Simulation summary

Q: What does r²SCAN give for BeO (21-30) (P6_3mc)?
A: The surface energy per unit area is 1.7 J/m².

Q: What does r²SCAN give for NiV2Se6 (C2/m)?
A: The formation enthalpy is -0.6 eV atom⁻¹.

Q: What does r²SCAN give for LiPtSb (P63/mmc)?
A: The density is 10.13 g cm⁻³, the energy relative to competing phases is 87 meV atom⁻¹, the crystal binding energy relative to isolated atoms is 3.90 eV atom⁻¹ and the total density of states (TDOS) at EF is 0.31 per eV per atom.

Q: What does r2SCAN, without spin-orbit coupling, averaged at 300 K, over all directions give for ScSnS3 (C2/m)?
A: The direction-averaged hole mass is 0.66 mₑ.

Task: estimate the HSE06 result for InGa3O6 (R-3).
Answer: calculated Eg (direct) 3.99 eV
When In0.5Ga1.5O3 (alloy, monoclinic beta-Ga2O3 type (dominant), C2/m) is measured, the band gap is 4.55 eV (film).

Task: estimate the r²SCAN result for AuO (Pbcn).
Answer: calculated Eg (direct) 0.57 eV

Q: What does r²SCAN give for PbP2N4 (Ama2)?
A: The magnetic moment is 0.0 Bohr magnetons per atom.

Q: What does a learned potential, at 300 K with vibrations, on a structure that the potential relaxed and DFT didn't give for Os4Te3Se5 (R3)?
A: The vibrationally corrected equilibrium volume at 300 K (machine learning interatomic potential) is 19.15 Å^3/atom.

Q: What does ensemble Monte Carlo (on r2SCAN's valleys corrected by HSE06) give for anti-B-sesquioxide-type Mg3N2 (bands: hse06, direction: fastest, kelvin: 600, field: 100, length: 50)?
A: The average electron transit velocity for the first 50 nm traveled in a 100 kV/cm field at 600 K is 0.98 10⁷ cm/s and the electron drift mobility in the field direction from Monte Carlo simulation at 600 K is 120 cm²/Vs.

Task: estimate the r²SCAN result for BaSr3In8Ge15 (R3).
Answer: formation enthalpy -0.3 eV atom⁻¹

Task: estimate the PBEsol, from the Fermi surface result for B2 ScIr.
Answer: ⟨ωp⟩ 3.76 eV

Q: What does vdW-DF3-opt2 give for BaPtAl (P6_3/mmc)?
A: The magnetic moment is 0.0 Bohr magnetons per atom.

Q: What does r²SCAN give for Ti4PdB6 (P-6m2)?
A: The magnetic moment is 0.0 Bohr magnetons per atom.

Q: What does r2SCAN+U give for V11SiO24 (P-1)?
A: The formation enthalpy is -2.5 eV atom⁻¹.

Task: estimate the rev-vdW-DF2 result for LiCu2Bi8As (P3m1).
Answer: magnetic moment 0.0 Bohr magnetons per atom

Q: What does r2SCAN+rVV10 give for Sc2SnSbTe2 (P-4m2)?
A: The formation enthalpy is -1.0 eV atom⁻¹.

Q: What does r²SCAN give for Li4La3Pt4 (Immm)?
A: The magnetic moment is 0.0 Bohr magnetons per atom.

Task: estimate the r²SCAN result for HfTi3N4 (Pm-3m).
Answer: phonon-limited resistivity at 300 K along the most conductive direction (r2SCAN) 20.90 micro-ohm cm, r2SCAN electrical resistivity anisotropy ratio (max/min) 1.00, phonon contribution to the resistivity at 77 K (Ziman formula, r2SCAN meta-GGA) 2.13 micro-ohm cm, temperature coefficient of the phonon-limited resistivity at 300 K in r2SCAN 0.410 % per K, Drude momentum relaxation time at T = 300 K calculated with r²SCAN 4.0 fs and unscreened plasma frequency ωp from the r²SCAN functional 7.64 eV

Task: estimate the r²SCAN result for Mn5FeGa2 (P-4m2).
Answer: bulk elastic modulus 110 GPa

Task: estimate the r²SCAN result for W2Tc3Al (P4/mmm).
Answer: bulk elastic modulus 274 GPa

Task: estimate the HSE06 result for ScGa2O4 (C2/m).
Answer: mean atomic volume 14 Å^3/atom

Q: What does HSE06 give for NaAu (Fm-3m)?
A: The calculated Eg (direct) is 2.04 eV, the calculated E_gap with SO coupling is 1.27 eV, the density is 6.67 g cm⁻³ and the energy relative to competing phases is 223 meV atom⁻¹.

Task: estimate the r2SCAN+rVV10 result for Zn4As8O7 (P3).
Answer: magnetic moment 0.0 Bohr magnetons per atom

Task: estimate the r²SCAN result for Mn4Co4GeSi3 (101) (Pm).
Answer: surface energy per unit area 1.8 J/m²

Task: estimate the r2SCAN+rVV10 result for Ba4PdP2 (I-42d).
Answer: magnetic moment 0.0 Bohr magnetons per atom

Q: What does strained cells' stresses (r2SCAN+rVV10) give for HgIn2Te4 (P-42m) (temperature: 600, bands: hse06, carriers: holes, doping: 19)?
A: The longitudinal modulus used as AMSET input is 51 GPa.

Q: What does r²SCAN give for YWB4 (P6/mmm)?
A: The Λ at κ_cum/κL = 0.5 (r2SCAN phonon BTE, 300 K) is 63.1 nm and the fractional four-phonon contribution to the inverse lifetime of heat-carrying phonons at 300 K from Boltzmann transport theory at the r2SCAN level is 8.0 %.

Task: estimate the r²SCAN result for ZnCr2N3 (001) (Immm).
Answer: E_vac − EF 4.2 eV

Q: What does r2SCAN+rVV10 give for NaBi3S4 (C2/m)?
A: The formation enthalpy is -0.5 eV atom⁻¹.

Task: estimate the r2SCANh result for RbHf6(CN2)2F21 (C2/m).
Answer: calculated band gap Eg 4.7 eV

Task: estimate the r²SCAN result for Ba3LaAgMn2O9 (10-10) (P321).
Answer: surface energy per unit area 0.9 J/m²

Q: What does r2SCAN+rVV10 give for Fe2Se3S (001) (P2_1) (spin-unpolarized)?
A: The ionization energy is 5.2 eV.